| compound | symmetry | system | theory | calculated band gap [eV] | expt. |
|---|---|---|---|---|---|
| matlockite-type BaFBr | - | - | LDA | 4.57 | optical gap = 7.6 eV (excitation spectrum threshold) |
| InS | - | two-dimensional structure, bilayer, one layer rotated by 180°, S at the hollow site | r²SCAN+D3(BJ) | 1.71 | - |
| ScAlIn2N4 | P2/m | superlattice with 1/1 periodicity | HSEsol | 1.82 | - |
| Sb2SeTe2 | - | sheet, two layers, parallel, Te over Te | PBE+D3(BJ) | 0.36 | - |